SrNi2ZnF8(010) surface (space group Cmmm) (10.5 Å film) was studied in HSEsol, where its computed band gap equals 5.10 eV.
A free-standing 2D crystal of Hf3S5Te (space group P31m) (2 layers) was studied in HSE06+D3, where its computed band gap equals 1.55 eV.
CdGe2O5 (space group P-1) was studied in HSE, where its computed band gap equals 3.60 eV.
The (11-20) surface of SrPtAs (space group P-6m2) (6.4 Å film) was studied in HSE, where its computed band gap equals 0.00 eV. As measured, bulk SrPtAs (P63/mmc) has a band gap of 0 eV (a metal, no gap).
Within r²SCAN, MnFe5Sn2 (space group Amm2) is found to have a computed band gap of 0.00 eV.
Within HSE, LiRaAgAs2(100) surface (space group I-4m2) (6.9 Å film) is found to have a computed band gap of 0.00 eV.
Within DFT-LDA, ZrGeSeTe3 (space group Cmc2_1) is found to have a computed band gap of 0.48 eV.
Within HSE, the (010) surface of Ca2AlBiO6 (space group P21/c) (8.4 Å film) is found to have a computed band gap of 1.96 eV.
Within HISS, a slab model of the (10-10) surface of Ca2MgRh3 (about 10 Å thick (on the ordered crystal's own axes), with Ba for the outermost Ca) is found to have a computed band gap of 0.00 eV.
Within HSE, 2H-Si(10-11) surface (7.3 Å film, hydrogen-capped) is found to have a computed band gap of 1.70 eV. As measured, bulk Si (4-layer polytype, P63/mmc) has a band gap of 1.2 eV (optical transmission).
WPt5(10-10) surface (space group R32) (8.3 Å film) was studied in SG4, where its computed band gap equals 0.00 eV.
Ga4SbAs3 (space group Cm) was studied in HSE, where its computed band gap equals 0.51 eV. Experimentally, GaAs0.75Sb0.25 (alloy, F-43m) has a band gap of 1.08 eV (film, 300 K, photoemission).
HfTiCu3(100) surface (space group P4/nmm) (9.5 Å film) was studied in HSE, where its computed band gap equals 0.00 eV.
Within GGA-PBEsol, LaRhCuZn (space group R3m) is found to have a computed band gap of 0.00 eV.
The (11-20) surface of Sc4Ru2PdGa (space group R-3m) (4.5 Å film) was studied in HSE, where its computed band gap equals 0.00 eV.
A free-standing 2D crystal of TaSSe (space group R3m) (1 layer) was studied in DFT-LDA, where its computed band gap equals 0.00 eV. As measured, bulk TaSSe (1T, P-3m1) has a band gap of 0 eV (a metal, no gap).